Computed values

Compound	Space group	measured	Theory	C33 [GPa]	C44 [GPa]	C66 [GPa]
perovskite KNiF3	Pm-3m	-	optB88-vdW	158	35.5	35.5
beta-dimolybdenum nitride	-	-	r2SCAN0	430	55.5	185
BaV2O6·H2O	P2_12_12_1, No. 19	-	PBE0	30.5	11.9	25.5
Ti2AlC MAX phase	P63/mmc	-	OFR2	292	118	127
euclase (BeAlSiO4(OH))	-	-	r2SCAN+D4	330	111	83.3
calcium metagermanate perovskite	Pnma, No. 62	-	BLYP	270	100	121
Sr(NO3)2	Pa-3	C44 15.9 GPa (293 K, ultrasonic)	LAK	48.9	21.6	21.6
sylvanite (AgAuTe4)	-	-	r2SCAN+D3	86.7	16.7	28.8
fcc platinum	-	C44 76.5 GPa (single crystal, 300 K)	revTPSS	357	77.6	77.6
rock-salt rubidium chloride	Fm-3m, No. 225	C44 4.7 GPa (single crystal, 300 K)	vdW-DF2	42.8	4.7	4.7
titanite-type CaSi2O5	C2/c, No. 15	-	vdW-DF3-opt2	357	21.4	88.4
CaSnO3	Pnma	-	DFT (PBEsol)	247	71.7	90.9